{"formula": "BiO3V", "sg": "P21/c", "xc": "r2SCAN+U", "magnetic moment [μB per atom]": 0.00}
{"formula": "BrFSn", "sg": "Pnma", "xc": "DFT (r2SCAN)", "density [g/cm³]": 4.42, "cohesive energy [eV/atom]": 3.44}
{"formula": "BrH4K3Ni", "sg": "P4/nmm", "xc": "hybrid DFT (HSE06)", "theoretical band gap [eV]": 3.26}
{"formula": "Br2CdI2TeZn2", "sg": "I-4m2", "case": "gap: HSE06, wavelength: 193, period: 100, width: 30, height: 150", "xc": "r2SCAN with the gap of HSE06, with independent particles", "film's refractive index n at 193 nm": 2.21, "film's extinction coefficient k at 193 nm": 1.27}
{"formula": "GeIn2S", "sg": "Pna21", "xc": "hybrid DFT (HSE06)", "volume [Å³ per atom]": 27.9}
{"formula": "Cs4Na4Sb", "sg": "I4/m", "xc": "DFT (r2SCAN)", "formation energy [eV per atom]": -0.12}
{"formula": "cubic antiperovskite HNa3Se", "xc": "hybrid DFT (HSE06)", "theoretical band gap [eV]": 3.84}
{"formula": "AlAs5Ga4", "sg": "I-4", "xc": "DFT (r2SCAN)", "bulk modulus [GPa]": 73}
{"formula": "delta-germanium(IV) sulfide", "xc": "r2SCAN+rVV10", "lattice thermal conductivity in its best direction at 300 K by the Boltzmann equation in r2SCAN [W/(m K)]": 2.28}
{"formula": "La3RhAu5In3", "sg": "P3m1", "xc": "DFT (r2SCAN)", "volume [Å³ per atom]": 23.5}
{"formula": "Cs4F2O", "sg": "Cmmm", "xc": "r2SCAN+rVV10", "magnetic moment [μB per atom]": 0.00}
{"formula": "GaMoNbO8WZn", "sg": "Cc", "xc": "DFT (r2SCAN)", "formation energy [eV per atom]": -2.16}
{"formula": "AlCrO8V2", "sg": "C2/m", "xc": "r2SCAN+U, with HSE06's ε∞", "highest vibration at Γ, with the longitudinal shift [cm⁻¹]": 1069, "static birefringence": 0.14}
{"formula": "CaHf3N4", "sg": "Pm-3m", "xc": "G0W0 from r2SCAN", "lifetime of electrons at 2 eV by G0W0 [fs]": 7.2, "inelastic mean free path of electrons at 2 eV by G0W0 [nm]": 6.1, "inelastic mean free path of electrons at 5 eV by G0W0 [nm]": 1.5, "lifetime of holes at 2 eV by G0W0 [fs]": 7.8, "inelastic mean free path of holes at 2 eV by G0W0 [nm]": 5.4}
{"formula": "WMoSe4", "sg": "P-6m2", "xc": "HSE06+D3", "theoretical least direct gap [eV]": 1.86, "theoretical band gap with spin-orbit coupling [eV]": 1.06, "density [g/cm³]": 8.73, "energy above competing phases [meV/atom]": 2, "experiment": "Mo0.5W0.5Se2 (monolayer, P63/mmc): optical gap 1.57 eV (monolayer, 300 K, photoluminescence); WMoSe4 (alloy, P63/mmc): smallest direct gap 1.56 eV (optical absorption at room temperature)"}
{"formula": "iron(III) oxide-hydroxide (FeO(OH))", "sg": "R3m", "case": "(0001) facet", "xc": "r2SCAN+rVV10", "remark": "may be polar", "surface energy [J/m²]": 0.66, "experiment": "FeO(OH) (lepidocrocite (γ), Cmcm): mean surface energy 0.62 J/m² (surface enthalpy, unhydrated surface)"}